First-principles data

GGA-PBE gives a 2D sheet of monoclinic W3S4Se2 in Cm, No. 8 (2-layer) (remark: doubtful) an electron affinity χ of 4.5 eV. PET-MAD-S 1.6 (machine-learned potential) gives hexagonal RbC8(10-10) surface in P6/mmm, No. 191 (film 12.9 angstroms in thickness) a surface energy per unit area of 2.6 J m-2. GGA-PBEsol predicts that D0a Ni3Ta has a volume of 12 Å^3/atom. Experiment gives it a volume of 12.34 Å³/atom (diffraction). GGA-PBE predicts that ilmenite-type MgSiO3 has a volume of 9 Å^3/atom. In the lab, it shows a volume of 8.75 Å³/atom (diffraction). GGA-PBE predicts that cubic In(001) surface in Fm-3m, No. 225 (film 9.6 angstroms in thickness) has a ⟨dNN⟩ of 3.367 Å and an extent of the slab's atomic coordinates along the surface normal of 7.181 Å. SevenNet-0 (machine-learned potential) gives monoclinic Ga2AlInO6 in Cm, No. 8 a polycrystalline shear modulus in the Voigt-Reuss-Hill approximation of 57.25 GPa, a VRH-averaged elastic modulus E of 151.8 GPa, a highest zone-center phonon frequency of the computed cell of 696.7 cm⁻¹, a formation energy referenced to the Cm phases of InGa3O6 and InAl3O6 of 5.895 meV/atom, a Hill-averaged Poisson ratio of 0.326 and a speed of sound (longitudinal, polycrystalline) of 6.366 km s⁻¹. r²SCAN predicts that rhombohedral SnAu5 in R32, No. 155 has a N(E) within ~0.4 eV of EF of 0.274 states/eV per atom. r²SCAN predicts that monoclinic Bi2Sb2S3Se3 in Cm, No. 8 has a mh* (harmonic average over directions) of 0.584 mₑ. HSE06@PBE gives orthorhombic ordered Si0.5Ge0.5O2(010) surface in Cmmm, No. 65 (film 9.3 angstroms in thickness) a theoretical Eg^dir of 3.630 eV. BLYP gives body-centered cubic Li(110) surface (film 14.6 angstroms in thickness) a N(E) within ~0.2 eV of EF of 0.506 states/eV per atom. r²SCAN gives a neutral S-on-Bi antisite in NaBiS2 in R-3m (28-atom cell, from the pure elements) (remark: doubtful: it includes the strain energy of another functional's geometry) a defect formation enthalpy ΔHf of 2.9 eV. PET-MAD-S 1.6+D3(BJ) (machine-learned potential) predicts that trigonal In3PAsSb(11-20) surface in P3m1, No. 156 (film 6.6 angstroms in thickness) has a surface energy per unit area of 0.7 J m-2. r2SCAN+D3(BJ)-ATM predicts that monoclinic Zr2S2SeTe in Pm, No. 6 has an E_f of -1.6 eV per atom. GGA-PBE predicts that trigonal ordered Sc0.5Ga0.5N(11-20) surface in P3m1, No. 156 (film 10.2 angstroms in thickness) has an ionization energy of 4.3 eV. rVV10+U predicts that a Zn-for-Sc substitution (Zn_{Sc}) in a sheet of ScBiSTe2 (25% Zn substitution) (remark: doubtful) has a work function of 5.8 eV. DFT-LDA gives a Cd-for-Pd substitution (Cd_{Pd}) (next to 2 Pd, 2 Pt and 6 Si) in monoclinic Pd2PtIrSi4 in Pm, No. 6 (25% Cd substitution) a N(E) within ~0.4 eV of EF of 0.266 states/eV per atom. GGA-PBE gives the neutral N interstitial (N_{i}) in hexagonal MnB2 in P6/mmm, No. 191 (cell size N_atoms = 24) (remark: not the ground state) a N(E) within ~0.4 eV of EF of 0.442 states/eV per atom, an electron spin polarization in an energy window around EF of -0.81 %, a total spin magnetic moment of the cell of 12.41 μB and a largest local magnetic moment (spin contribution) of 1.957 μB. GGA-PBEsol predicts that Cs2NaTaS4 in Fddd has a ρ of 3.589 g/cc, a ⟨dNN⟩ of 2.646 Å, a lattice parameter a of 6.612 Å, a unit-cell edge length b of 14.06 Å, a lattice constant c of 23.80 Å and an average distance from Na to its 4 nearest neighbors of 2.744 Å. MACE-MPA-0 (machine-learned potential) gives a neutral N monovacancy (V_{N}) in trigonal In3NAsSb in P3m1, No. 156 (24-atom host supercell, chemical potentials taken from the elemental phases) a defect formation enthalpy ΔHf of -1.1 eV. r²SCAN predicts that neutral antisite Sn on the Si sublattice (Sn_{Si}) in tetragonal ordered Sn0.5Si0.5O2 in P-421m, No. 113 (cell size N_atoms = 24) has a theoretical largest gap near EF of 3.129 eV and a theoretical occupied-unoccupied gap of 3.129 eV. PBE+D3(BJ) predicts that Td-IrTaTe4 has an E_f of -0.3 eV per atom. PET-OMat-S (machine-learned potential) predicts that monoclinic ordered In0.5Ga0.5N in Cm, No. 8 has an E_f of -0.2 eV per atom. GGA-PBEsol gives monoclinic SnCdCu2O4(010) surface in C2/m, No. 12 (film 4.9 angstroms in thickness) a work function of 4.9 eV. PBE+D3(BJ) gives monoclinic W2Nb2S7Se in Pm, No. 6 a lattice parameter a of 5.624 Å, a unit-cell edge length b of 3.242 Å and a lattice constant c of 12.04 Å. PET-MAD-S 1.6 (machine-learned potential) predicts that the (100) surface of Ga2Al3PAs4 in I-4m2 (4.0 Å film) has a surface energy per unit area of 0.7 J m-2. GGA-PBE predicts that trigonal PbSiGe2 in P3m1, No. 156 has an E_f of 0.3 eV per atom. AM05 predicts that NiAs-type PdTe has a theoretical band gap of 0.0 eV. Measurements on PdTe (P63/mmc) find a band gap of 0 eV (a metal, no gap). GGA-PBEsol predicts that a (11-20) surface slab of SnHf (approximately 8 Å thick) has a work function of 3.7 eV. PBE+D3(BJ) gives a 2D sheet of orthorhombic VReS3Te in Pmn21, No. 31 (1L) a mh* (harmonic average over directions) of 2.294 mₑ. r²SCAN predicts that hexagonal FeZr6Te2 in P-62m, No. 189 has a N(E) within ~0.4 eV of EF of 0.800 states/eV per atom. optB88-vdW gives a neutral Te monovacancy (V_{Te}) (next to 3 W) in hexagonal ordered W0.5Mo0.5Te2 in P-6m2, No. 187 (24-atom host supercell, chemical potentials taken from the elemental phases) (remark: doubtful: it includes the strain energy of another functional's geometry) a defect formation enthalpy ΔHf of 2.4 eV. PET-MAD-S 1.6 (machine-learned potential) predicts that LiAg3Pd2H4 in Amm2 (remark: doubtful: the cell and its end members may not have kept one structure) has a formation energy referenced to the I4/mmm phases of Li2PdH2 and Ag2PdH2 of -0.694 meV/atom.